Computed values

Compound & Space group & Functional & Formation energy [eV/atom] & observed \\
\hline
CaRe2O8 & C2/m & r2SCAN & -2.16 & - \\
LiCa$_{4}$B$_{3}$N$_{6}$ & No. 229 & r2SCAN+rVV10 & -1.39 & - \\
GdH$_{2}$ & No. 225 & r2SCAN & -0.74 & formation enthalpy = -196.2 kJ/mol, or -0.6778 eV/atom (single crystal, 298 K) \\
LiNbSiAs & No. 129 & r2SCAN & -0.63 & - \\
HfSb & P63/mmc & r2SCAN+rVV10 & -0.56 & - \\
gamma-TiCu & - & PBEsol & -0.14 & formation enthalpy = -22.25 kJ/mol (calorimetry) \\
SrPt$_{2}$Zn$_{2}$ & No. 139 & r2SCAN & -0.75 & - \\
Ti$_{2}$In$_{5}$ & No. 127 & r2SCAN+rVV10 & -0.26 & - \\
Ba$_{3}$Hg$_{4}$Te & No. 166 & r2SCAN & -0.93 & - \\
Li$_{3}$MgPd$_{2}$Ge$_{2}$ & No. 166 & r2SCAN & -0.51 & - \\
BaSrH3 & P3m1 & r2SCAN & -0.53 & - \\
Cs2HgBr4 & Pnma & r2SCAN+rVV10 & -1.43 & - \\